compound & space group & system & theory & remark & result & observed \\
\hline
wurtzite BP (10-10) surface & P63mc & 5.5 Å thick film & WC & - & CBM depth below vacuum 4.3 eV & - \\
Fe3PtNi2 & Cmmm & (100) surface, 7.3 Å film & EAM (force field) & - & E_surf 2.1 J/m^2 & - \\
CsCl-type RbBr (110) surface & Pm-3m & 11.5 Å thick film & DFT (LDA) & - & VBM depth below vacuum 5.4 eV & - \\
Cu4OS & P-43m & - & DFT (LDA) & - & electron effective mass 0.18 mₑ & - \\
PtPBr & P3m1 & nanosheet, 3L & rSCAN & doubtful & CBM depth below vacuum 4.7 eV & - \\
Ti2CGa MAX phase & P63/mmc & - & DFT-PBE & - & density of states N(E) averaged over approximately E_F ± 0.4 eV 0.388 states/eV per atom & - \\
alpha-MgH2 & P42/mnm & (001) surface, 15.0 Å film & PBE+D3 & - & CBM depth below vacuum 1.9 eV & - \\
CrB-type VB (001) surface & - & 5.9 Å thick film & DFT-PBEsol & - & calculated bandgap 0.0 eV & bulk VB (Cmcm): band gap = 0 eV (metallic, no gap) \\
MoFeP & Pnma & (010) surface, 7.3 Å film & DFT-PBEsol & doubtful & density of states N(E) averaged over approximately E_F ± 0.2 eV 1.101 states/eV per atom & - \\
BaClBr (100) surface & P4/nmm & 7.4 Å thick film & PBE0@PBE & - & calculated bandgap 6.7 eV & - \\
InGa3O6 & Cm & neutral O monovacancy (VO) (site 6 of 6), 30-atom simulation cell & HSE06@PBE & - & calculated widest gap in the density of states around E_F 2.845 eV; calculated energy gap between occupied and unoccupied states 2.845 eV & In0.5Ga1.5O3 (alloy, monoclinic beta-Ga2O3 type (dominant), C2/m): band gap = 4.55 eV (film) \\
Al4PAs3 & Cm & - & DFT (LDA) & doubtful: it includes the strain energy of another functional's geometry & ΔE_f -0.5 eV per atom & - \\
SnPt3S2Se6 & P3m1 & Sb substitutional on Se (SbSe) (site 6 of 6), 1 out of 24 & GFN1-xTB (tight binding) & - & density of states N(E) averaged over approximately E_F ± 0.4 eV 0.274 states/eV per atom & - \\
1T-HfS2 & - & nanosheet, 5L & r2SCAN+rVV10 & - & CBM depth below vacuum 5.2 eV & - \\
Ge & P43212 & neutral Ge vacancy (site 2 of 2), 24-atom cell, from the pure elements & DFT-PBE & - & E_form 1.8 eV & - \\
Li4SiGeO6 & Cm & - & DFT (LDA) & - & calculated bandgap 4.2 eV & - \\